Computed values

According to DFT (PBEsol), ordered Sn0.25Si0.75 (space group P3m1) (in the unit cell of GeSi3) has an average nearest-neighbour interatomic distance of 2.345 angstrom and a Sn-site bond length averaged over the 4 nearest neighbours of 2.449 angstrom.
At the PET-OMAD-S (machine-learned potential) level, CsCl-type BePd shows a longitudinal sound velocity vl (polycrystalline) of 5.486 km/s, a vt (polycrystal) of 2.760 km/s and a Debye temperature from elastic wave velocities of 414.9 K.
According to DFT (PBEsol), Ta2VN3 (space group P-62m) has a resistivity ρ at 300 K of 20.9 uOhm cm.
According to MACE-MPA-0 (machine-learned potential), ditantalum silicide (space group I4/mcm) has a V/N of 16.2 A^3/atom.
According to DFT (PBEsol), AuBaFS (space group P4/nmm) has a volumetric mass density of 8.011 g cm⁻³, an average nearest-neighbour interatomic distance of 2.631 angstrom, a lattice constant a of 4.200 angstrom, a cell parameter along the c axis of 9.055 angstrom and an Au-site bond length averaged over the 4 nearest neighbours of 2.655 angstrom.
At the AM05 level, zinc selenide (biaxially strained by -1% in the (111) plane) shows a V/N of 22.3 A^3/atom. Measurements on unstrained ZnSe (F-43m) find a volume of 22.55 Å³/atom (diffraction).
At the DFT (LDA) level, CsCl-type AgMg shows a density of states within about 0.2 eV of the Fermi energy of 0.267 states/eV per atom, a mean carrier speed at the Fermi energy of 13.42 10⁵ m/s, a GH of 32.66 GPa, a Hill-averaged Young's modulus of 86.59 GPa, a c11 of 99.44 GPa and a c12 of 74.42 GPa. In experiments on it, the C11 is 84 GPa (B2, single crystal, 298 K) and the C12 is 56.35 GPa (beta', single crystal, 300 K).
At the HSE06@PBE level, ordered Mg0.5Zn0.5O (space group P3m1) shows a theoretical min. direct gap of 3.593 eV. When Mg0.5Zn0.5O (alloy, P63mc) is measured, the band gap is 4.5 eV (film).
According to DFT (LDA), NiAs-type IrSn (biaxially strained by -1.6% in the (0001) plane) has a theoretical band gap of 0.00 eV.
According to DFT (PBEsol), layered lithium cobalt oxide (biaxially strained by +1.2% in the (0001) plane) has a lattice constant a of 2.849 angstrom, a cell parameter along the c axis of 13.69 angstrom, a volumetric mass density of 5.067 g cm⁻³, an average nearest-neighbour interatomic distance of 1.961 angstrom, a shortest Co–neighbor distance in the first coordination shell of 1.917 angstrom and a d_max from Co to its first coordination shell of 1.917 angstrom. Experiment gives unstrained LiCoO2 (layered rhombohedral, R-3m) a = 2.816, c = 14.053 Å (hexagonal setting, powder XRD) and a density of 5.05 g/cm³.
At the DFT (LDA) level, Nowotny–Juza lithium zinc nitride shows a V/N of 9.1 A^3/atom. In experiments on LiZnN (F-43m), the volume is 9.67 Å³/atom (diffraction).
According to DFT (PBEsol), cubic perovskite lithium barium fluoride (pressure: 4 GPa) has a lattice constant a of 3.896 angstrom, a volumetric mass density of 5.652 g cm⁻³, an average nearest-neighbour interatomic distance of 2.109 angstrom, a shortest F–neighbor distance in the first coordination shell of 1.948 angstrom, a d_max from F to its first coordination shell of 1.948 angstrom and a volume change of -4.416 %. Experimentally, LiBaF3 (cubic inverse perovskite, Pm-3m) at ambient pressure has a = 3.992 Å (powder, diffraction). Experimentally, LiBaF3 (Pm-3m) at ambient pressure has a density of 5.237 g/cm³ (single crystal, 293 K, X-ray density).
At the DFT (PBEsol) level, ordered LaSb0.25P0.75 (space group Pm-3m) shows a bulk modulus of 71 GPa.
At the DFT (PBEsol) level, ordered In0.5Ga0.5N (space group R-3m) (+1% [0001] uniaxial strain) shows a theoretical band gap of 0.50 eV. When In0.5Ga0.5N (alloy, wurtzite, P63mc) is measured, the band gap is 1.75 eV (film, 295 K, optical absorption).
At the optB88-vdW level, Heusler GeLiPd2 (space group Fm-3m) shows a V/N of 14.4 A^3/atom.
According to PBE+D3, rutile tin dioxide (space group P4_2/mnm) (biaxially strained by +4.5% in the (001) plane) has a theoretical band gap of 0.48 eV. When unstrained SnO2 (rutile, P42/mnm) is measured, the band gap is 3.8 eV (powder, UV-vis-NIR diffuse reflectance).